First-principles data

monoclinic AgCd2GaSe4 (Pm, No. 6) was studied in r²SCAN, where its computed gap between filled and empty levels equals 0.000 eV.
Within HSE, α-NaVO3 (C2/c) is found to have a volume of 14.3 Å³ per atom. In experiments on NaVO3 (Cc), the volume is 13.74 Å³/atom (diffraction).
the tetragonal YHf4Co5(101) surface (P4/mmm, No. 123) (9.2 Å film) was studied in GGA-PBEsol, where its surface energy equals 2.34 J/m².
Within PET-OMat-S+D3(BJ) (machine-learned potential), a free-standing 2D crystal of monoclinic AuPS2 (Pm, No. 6) (1 layer) is found to have a cleavage energy of 0.43 J/m².